DFT results

According to HSE06, monoclinic MgWO$_4$ has a calculated direct band gap of 5.04 eV, a volumetric mass density of 6.89 g/cm3 and an energy relative to competing phases of -83 meV per atom. As measured, it has an optical gap of 4.17 eV (at an unstated temperature, by ultraviolet–visible spectroscopy, on a sample made by solid-state reaction) and a density of 6.89 g/cm³.
According to HSE06, In4AsP3 [Amm2] has a calculated direct band gap of 1.04 eV.
According to HSE06, Ba2TiOF6 [Cc] has a calculated direct band gap of 6.00 eV, a calculated band gap including spin-orbit coupling of 6.00 eV, a volumetric mass density of 4.81 g/cm3 and an energy relative to competing phases of 11 meV per atom.
According to r2SCAN, BaAlO(BO$_3$) [C2/c] (spin-restricted) has a calculated direct band gap of 5.34 eV.
At the HSE06 level, Ta$_2$Pt$_3$Se$_8$ [Pbam] shows a calculated direct band gap of 1.31 eV.
According to HSE06, InCr(BO$_3$)$_2$ [R-3] has a calculated direct band gap of 5.05 eV.
At the HSE06 level, Gd$_2$WO$_6$ [P2$_1$2$_1$2$_1$] shows a calculated direct band gap of 4.95 eV and a calculated band gap including spin-orbit coupling of 4.87 eV.
At the HSE06 level, sinoite (Si$_2$ON$_2$) shows a calculated direct band gap of 6.58 eV, a volumetric mass density of 2.80 g/cm3 and an energy relative to competing phases of -28 meV per atom. When Si2ON2 (Cmc21) is measured, the density is 2.81 g/cm³ (orthorhombic, theoretical (full) density).
According to HSE06, Tl$_3$Mn$_2$F$_7$ [I4/mmm] has a calculated direct band gap of 3.89 eV.
At the HSEsol level, ordered AlSb$_{0.5}$P$_{0.5}$ [P-4m2] shows a calculated direct band gap of 1.17 eV, a calculated band gap including spin-orbit coupling of 0.97 eV, a volumetric mass density of 3.55 g/cm3 and an energy relative to competing phases of 73 meV per atom.
According to HSE06, AgCuInGaTe$_4$ [I-4] has a calculated direct band gap of 1.09 eV, a calculated band gap including spin-orbit coupling of 0.86 eV, a volumetric mass density of 5.86 g/cm3 and an energy relative to competing phases of 6 meV per atom.
According to HSE06, RbV$_3$O$_8$ [P2$_1$/m] has a calculated direct band gap of 3.64 eV and a calculated band gap including spin-orbit coupling of 3.48 eV.